Computed values

We ran DFT (r2SCAN) on Al2 Ge2 O7 [P4$_{3}$2$_{1}$2, no. 96] and found that its calculated electronic band gap is 4.10 eV.
We ran DFT (r2SCAN) on Cd8Ge [I4/mmm] and found that its calculated electronic band gap is 0.00 eV.
We ran hybrid DFT (HSE06) on Hf1 Mg1 Te2 [P6$_{3}$/mmc, no. 194] and found that its calculated electronic band gap is 0.00 eV.
We ran DD-r2SCANH on C$_{6}$H$_{6}$O$_{7}$ [P2$_{1}$2$_{1}$2$_{1}$, no. 19] (P = 0.5 GPa) and found that its calculated electronic band gap is 8.96 eV.
We ran rVV10 on C$_{5}$H$_{13}$N$_{3}$O$_{3}$ [P-1, no. 2] (remark: doubtful: the cell isn't fully relaxed) and found that its calculated electronic band gap is 3.49 eV.
We ran MS-PBEl on Rh10HfGe5 [Pm] and found that its calculated electronic band gap is 0.00 eV.
When Magnéli phase Ti$_{9}$O$_{17}$ is calculated with BEEF-vdW, the calculated electronic band gap is 0.00 eV.
We ran DFT (LDA) on Au2 In2 Ni1 [P-3m1, no. 164] and found that its calculated electronic band gap is 0.00 eV.
We ran QSGW on cubic BaTiO3 [Pm-3m] and found that its calculated electronic band gap is 3.96 eV. In experiments on it, the band gap is 3.41 eV (thermal gap from high-temperature equilibrium conductivity (above 600 C), conductivity minimum vs PO2).
When NbPd2 [Immm] (+3% uniaxial strain along [100]) is calculated with DFT (LDA), the calculated electronic band gap is 0.00 eV.
We ran r2SCAN0 on Hg3 Mg3 Se4 Te2 [P3m1, no. 156] (P = 3 GPa) and found that its calculated electronic band gap is 1.31 eV.
When SrMn2N3 [Cmcm] is calculated with DFT (LDA), the calculated electronic band gap is 0.00 eV.
We ran DFT (LDA) on Al1 As4 Ga5 N2 [Cm, no. 8] (uniaxially strained by +3% along [001]) and found that its calculated electronic band gap is 0.00 eV.
We ran DFT (r2SCAN) on ilmenite-type MnGeO3 [R-3] (-0.5% biaxial strain in the (0001) plane) and found that its calculated electronic band gap is 2.07 eV.
When C$_{32}$H$_{34}$N$_{2}$O$_{2}$Se$_{2}$ [P-1, no. 2] is calculated with HSE06+D3(BJ), the calculated electronic band gap is 1.13 eV.
We ran PBEsol+SOC on Cu2 Pd1 Zn2 [R-3m, no. 166] and found that its calculated electronic band gap is 0.00 eV.
We ran hybrid DFT (HSE06) on Co1 W1 [Pm-3m, no. 221] (remark: not the ground state) and found that its calculated electronic band gap is 0.00 eV.
We ran r2SCANh on C$_{14}$H$_{14}$Cl$_{2}$N$_{2}$OZn [P-1, no. 2] (P = 1 GPa) and found that its calculated electronic band gap is 2.52 eV.
When Hg3 Mg1 S4 [Amm2, no. 38] is calculated with SOGGA11, the calculated electronic band gap is 0.99 eV.
When Cu1 Te2 Y1 [C2/m, no. 12] is calculated with mTASK, the calculated electronic band gap is 1.44 eV. In experiments on Cu1 Te2 Y1 (low-temperature trigonal, P-3m1), the band gap is 0.6 eV (ceramic).
We ran HSE06+D3(BJ) on C$_{6}$H$_{3}$I$_{2}$NTe$_{3}$ [P-1, no. 2] (remark: doubtful) and found that its calculated electronic band gap is 0.19 eV.
We ran HSE12s on Bi1 Ti2 W1 Zr4 [Amm2, no. 38] and found that its calculated electronic band gap is 0.00 eV.
When Co1 Ni1 Sb4 V2 [P-3m1, no. 164] ((0001) plane strained biaxially by +1.5%) is calculated with DFT (r2SCAN), the calculated electronic band gap is 0.00 eV.
When VNi8 [I4/mmm] is calculated with rev-vdW-DF2, the calculated electronic band gap is 0.00 eV.
When C$_{28}$H$_{16}$N$_{2}$ [C2/c, no. 15] (P = 3 GPa) is calculated with r2SCAN+D3(BJ), the calculated electronic band gap is 1.46 eV.
When C2 N2 Se2 Zn1 [P2$_{1}$/c, no. 14] is calculated with HSE06+D3(BJ), the calculated electronic band gap is 3.65 eV.
We ran hybrid DFT (HSE06) on Cs2Au2HfSe4 [C222] and found that its calculated electronic band gap is 1.86 eV.
We ran hybrid DFT (HSE06) on B2 TiRu [Pm-3m, no. 221] (uniaxially strained by -1.5% along [111]) and found that its calculated electronic band gap is 0.00 eV. In the lab, unstrained TiRu (B2, Pm-3m) shows a band gap of 0 eV (a metal, no gap).
We ran DFT (r2SCAN) on In1 Mg1 Ni1 Pt1 [F-43m, no. 216] (P = 8 GPa) and found that its calculated electronic band gap is 0.00 eV.
When Fe2 Mn3 Ni1 Pt2 [Pmm2, no. 25] (+3% biaxial (001) strain at constant perpendicular cell length) is calculated with DFT-PBEsol, the calculated electronic band gap is 0.00 eV.
We ran PBEsol+SOC on Cu1 In1 Mn2 [F-43m, no. 216] and found that its calculated electronic band gap is 0.00 eV.
When TaNb2Cr2N5 [Imm2] is calculated with DFT-PBEsol, the calculated electronic band gap is 0.00 eV.